Crystal & Symmetry & Functional & Result & measured \\
\hline
MgCoOS & P63mc & hybrid DFT (HSE06) & computed minimum direct energy gap 2.64 eV & - \\
Li3LuP2 & P-3m1 & hybrid DFT (HSE06) & computed minimum direct energy gap 2.01 eV; computed electronic band gap E$_g$ with SOC included 0.78 eV & - \\
NaBO$_2$ & R-3c & hybrid DFT (HSE06) & computed minimum direct energy gap 6.04 eV & - \\
BaSr2(AsO4)2 & R-3m & hybrid DFT (HSE06) & computed minimum direct energy gap 6.14 eV & - \\
olivine Mg$_2$SiO$_4$ & - & hybrid DFT (HSE06) & computed minimum direct energy gap 6.70 eV; mass density 3.23 g/cm3; energy relative to competing phases -31 meV per atom & band gap = 8.7 eV (forsterite, 300 K, normal-incidence specular reflectance), density = 3.22 g/cm³ (forsterite, specific gravity) \\
Cs$_3$(SeH)Se & P2$_1$/c & hybrid DFT (HSE06) & computed minimum direct energy gap 2.89 eV; computed electronic band gap E$_g$ with SOC included 2.69 eV & - \\
ZnTe & P6422 & hybrid DFT (HSE06) & computed minimum direct energy gap 1.43 eV; computed electronic band gap E$_g$ with SOC included 1.27 eV & ZnTe (F-43m): band gap = 2.2 eV (approximate), band gap = 2.26 eV (bulk) \\
Nb2As4O15 & P21 & hybrid DFT (HSE06) & computed minimum direct energy gap 5.48 eV & - \\
Fe2SiO4 & Pnma & DFT (r2SCAN) & computed minimum direct energy gap 0.47 eV & - \\
Sr$_2$Al$_2$SiO$_7$ & P2$_1$ & hybrid DFT (HSE06) & computed minimum direct energy gap 6.21 eV & Sr2Al2SiO7 (tetragonal, P-421m): optical gap = 5.72 eV (powder, host absorption edge, undoped, diffuse reflectance) \\
MgO & F-43m & hybrid DFT (HSE06) & computed minimum direct energy gap 5.29 eV & MgO (rock salt, Fm-3m): band gap = 7.83 eV \\
Bi5CuS8 & C2/m & hybrid DFT (HSE06) & computed minimum direct energy gap 0.49 eV; computed electronic band gap E$_g$ with SOC included 0.19 eV & - \\